DFT results

Q: What does optPBE-vdW give for Zn4Hg8Se6Te3S3 (space group Cm) (remark: doubtful: it includes the strain energy of another functional's geometry)?
A: The energy of formation is -0.3 eV/atom.

Task: estimate the LDA result for the point defect Si_Sb in ZnRhSb (space group F-43m) (1 in 8) (remark: doubtful: it includes the strain energy of another functional's geometry).
Answer: substitution energy -0.1 eV

Task: estimate the HSE result for the point defect Ag_Pt (next to 8 Nb and 4 Pt) in Pt3Nb2 (space group C2/m) (1 in 21).
Answer: density of states within about 0.4 eV of the Fermi level 0.466 states/eV per atom

Task: estimate the HSE12s result for BiPd4As3 (space group Imm2).
Answer: density of states within about 0.2 eV of the Fermi level 0.362 states/eV per atom

Q: What does GGA-PBEsol give for the point defect Si_Sb in In3SbS6 (space group P2_1/m) (1 in 4) (remark: doubtful: this method may have relaxed the cell to another structure than the given one)?
A: The substitution energy is 0.5 eV.

Q: What does LDA give for the (001) surface of AgSn2Bi (space group Cmcm) (17.1 Å film) (remark: doubtful: it includes the strain energy of another functional's geometry)?
A: The surface energy is 0.6 J/m2.

Task: estimate the mBEEF result for Al2SiTe(110) surface (space group I-42d) (6.3 Å film).
Answer: ionization energy 5.4 eV

Task: estimate the N12 result for Ag2SiSe3 (space group P2_1/c) (remark: doubtful: it includes the strain energy of another functional's geometry).
Answer: energy of formation -0.2 eV/atom

Task: estimate the HSE result for the point defect N_i^{0} in ZnMg3Ca2 (space group P6_3/mmc) (36-atom cell).
Answer: density of states within about 0.4 eV of the Fermi level 0.467 states/eV per atom

Task: estimate the vdW-DF-cx result for IrSr2O3 (space group Immm).
Answer: volume 15 Å³/atom

Q: What does HSE give for Pd3Hf5 (space group P4/mmm) (remark: doubtful: it includes the strain energy of another functional's geometry)?
A: The energy of formation is -0.6 eV/atom.

Task: estimate the r2SCAN+D3(BJ) result for the point defect O_i^{0} in AuAgSr2O4 (space group C2/m) (24-atom cell, from the pure elements) (remark: doubtful: it includes the strain energy of another functional's geometry).
Answer: defect formation energy 0.8 eV

In the lab, GaFe3 (Pm-3m) shows a volume of 12.67 Å³/atom (diffraction).
Task: estimate the r²SCAN result for GaFe3 (space group I4/mmm) (remark: doubtful: it relaxed to a cell whose proportions differ from the given one's by over 8%).
Answer: volume 12 Å³/atom

Task: estimate the MACE-MPA-0 (machine-learned potential) result for Zr8N3O2(100) surface (space group C2/m) (15.6 Å film).
Answer: surface energy 1.5 J/m2

Task: estimate the r²SCAN result for Ga3FeMg2 (space group Cmcm).
Answer: lattice constant a 5.375 Å, lattice constant b 8.576 Å, lattice constant c 8.463 Å, density 5.340 g/cm³, mean distance to the nearest neighbour 2.621 Å and shortest distance between two atoms 2.499 Å

Q: What does r2SCAN+SOC give for the point defect Pb_Nb in AlRu2Nb (space group Fm-3m) (1 in 8)?
A: The substitution energy is 3.1 eV.